Computed values

When SnSi₄C₃Ge₂ (No. 160) is calculated with PET-MAD-S 1.6 (machine-learned potential), the VRH shear modulus G is 61.21 GPa, the VRH-averaged elastic modulus E is 157.3 GPa, the C11 is 206.7 GPa, the C12 is 60.33 GPa, the C13 is 77.07 GPa and the C33 is 266.4 GPa.

We ran EAM (force field) on fcc nickel ((111)-plane biaxial strain: +2.4%) and found that its elastic strain energy is 13.56 meV atom⁻¹ and its direction-averaged in-plane stress σip (positive for tension) is 7.724 GPa.

Measurements on unstrained H4NF (solid, P63mc) find a refractive index of 1.315 (at 589 nm). When H₄NF Ih ((0001) biaxial strain, ε∥ = +1%, ε⊥ = 0) is calculated with r2SCAN meta-GGA, the min. optical phonon freq. at Γ (imag. as negative) is 61.57 cm⁻¹, the orientationally averaged electronic relative permittivity εr,∞ is 1.730, the n_avg (long-wavelength limit, mean over directions) is 1.315 and the birefringence (ne − no) is 0.001.

We ran optB88-vdW on Co₄NiSi₁₀ (No. 12) (uniaxial strain ε = +1.6% along [001]) and found that its N(E) within ~0.4 eV of EF is 0.291 states/eV per atom.

When Mg₂ZnO₃ (No. 71) ((010) biaxial strain, ε∥ = -2.4%, ε⊥ = 0) is calculated with DFT (PBEsol), the elastic strain energy is 15.30 meV atom⁻¹ and the direction-averaged in-plane stress σip (positive for tension) is -11.15 GPa.

When WMo2VS8 (Pm) is calculated with r2SCAN+D3(BJ), the N(E) within ~0.4 eV of EF is 0.386 states/eV per atom.

When GeO2 (P3221) is measured, the formation enthalpy is -132.6 kcal/mol, or -1.917 eV/atom (hexagonal). We ran DFT (PBEsol) on α-quartz GeO2 (P3221) and found that its heat of formation is -1.63 eV atom⁻¹.

We ran PBE+D3(BJ) on beta-GaSe (P63/mmc) (+0.8% biaxial strain in the (0001) plane) and found that its elastic strain energy is 0.803 meV atom⁻¹.

We ran HSE06@PBE on In2TeSe (P63mc) and found that its theoretical lowest direct band-gap energy E_dir is 0.675 eV.

When C15 NbCr2 (Fd-3m) (+3% biaxial strain in the (001) plane, other dimensions held) is calculated with SevenNet-l3i5 (machine-learned potential), the elastic strain energy is 35.38 meV atom⁻¹ and the direction-averaged in-plane stress σip (positive for tension) is 12.68 GPa.

We ran DFT (PBE) on ZrTi₂MoSi₈ (No. 21) and found that its heat of formation is -0.52 eV atom⁻¹.

We ran DFT (PBEsol) on Ti4RuNi3Si4 (Pm) and found that its V/N is 13.2 Å3/atom.

We ran rev-vdW-DF2 on TiTaC₂ (No. 160) and found that its N(E) within ~0.2 eV of EF is 0.352 states/eV per atom and its mean magnitude of the group velocity on the Fermi surface is 4.959 10⁵ m/s.

When ZrSiC₂ (No. 160) is calculated with PET-OMAD-S (machine-learned potential), the min. optical phonon freq. at Γ (imag. as negative) is 141.6 cm⁻¹.

When SnSiO4 (I41/amd) is calculated with CHGNet 0.3.0 (machine-learned potential), the V/N is 11.2 Å3/atom.

When Mn0.50Zn0.50 (alloy, β1, CsCl type, Pm-3m) is measured, the ordered moment is 3.4 μB (for Mn, canted, total Mn moment, neutron diffraction). We ran DFT (PBEsol) on CsCl-type MnZn and found that its N(E) within ~0.4 eV of EF is 0.643 states/eV per atom and its largest on-site spin moment is 3.200 μ_B.

Measurements on Rb2O2 (Immm) find a formation enthalpy of -472 kJ/mol (298 K). When RbO (P63/mmc) is calculated with r2SCAN meta-GGA, the heat of formation is -1.10 eV atom⁻¹.

We ran DFT-LDA on zirconium silicon telluride (No. 129) ((100)-plane biaxial strain: +1%) and found that its min. optical phonon freq. at Γ (imag. as negative) is 84.72 cm⁻¹.

When K₂FeCoSe₄ (No. 5) ((001)-plane biaxial strain: +1.2%) is calculated with DFT (PBE), the a-axis length is 7.380 Å, the length of lattice vector b is 11.91 Å, the unit cell dimension c is 5.523 Å, the ρ_calc is 3.773 g/cm^3, the average nearest-neighbor distance ⟨dNN⟩ is 2.603 Å and the shortest Se–X distance (X in the first shell) is 2.324 Å.

In the lab, TiB (Pnma) shows a volume of 10.67 Å³/atom (diffraction). When NaCl-type titanium monoboride is calculated with DFT (PBEsol), the V/N is 11.3 Å3/atom.

When NbSnS4 (P-3m1) is calculated with optB88-vdW, the min. optical phonon freq. at Γ (imag. as negative) is 32.21 cm⁻¹.

We ran DFT (PBEsol) on BaSnS₂ (No. 14) and found that its orientationally averaged electronic relative permittivity εr,∞ is 7.783 and its n_avg (long-wavelength limit, mean over directions) is 2.790.

When Pb2InTaO6 (P4/mmm) is calculated with r2SCAN+rVV10, the heat of formation is -2.06 eV atom⁻¹.

When β-germanium nitride is calculated with HSE06 hybrid DFT, the theoretical band gap is 3.51 eV.

We ran DFT (PBE) on TiSiN (No. 109) ((001) biaxial strain, ε∥ = +1.6%, ε⊥ = 0) and found that its average nearest-neighbor distance ⟨dNN⟩ is 1.953 Å, its shortest N–X distance (X in the first shell) is 1.885 Å and its longest N–X distance (X = first-shell neighbor) is 2.161 Å.

We ran optB88-vdW on Ru₂Ir (No. 15) and found that its N(E) within ~0.2 eV of EF is 0.853 states/eV per atom.

We ran rev-vdW-DF2 on ordered WTiSe₀.₅Te₃.₅ (No. 156) and found that its N(E) within ~0.4 eV of EF is 0.461 states/eV per atom.

We ran DFT-LDA on ordered Ge₀.₁₂₅Si₀.₈₇₅ (No. 38) (pressurized to 6 GPa) and found that its V/N is 18.7 Å3/atom.

When ordered Ta₀.₅Nb₀.₅P (No. 44) (uniaxial strain ε = +0.5% along [100]) is calculated with DFT (PBEsol) (remark: doubtful: the k-mesh, or the interpolation on it, may be too coarse), the min. optical phonon freq. at Γ (imag. as negative) is 160.9 cm⁻¹.

When HfZrGe2O8 (C222) is calculated with DFT (PBE) (remark: doubtful), the direction-averaged hole mass mh (harmonic mean) is 4.771 m_e.

We ran DFT (PBEsol) on Cu2ScAlO4 (P-3m1) and found that its electron effective mass m* is 0.61 m_e.

We ran DFT (PBEsol) on Ti₂CoNiSi₂ (No. 38) ((010)-plane biaxial strain: +1.5%) and found that its longest Co–X distance (X = first-shell neighbor) is 2.926 Å and its out-of-plane strain ε⊥ for the (010) orientation is -1.175 %.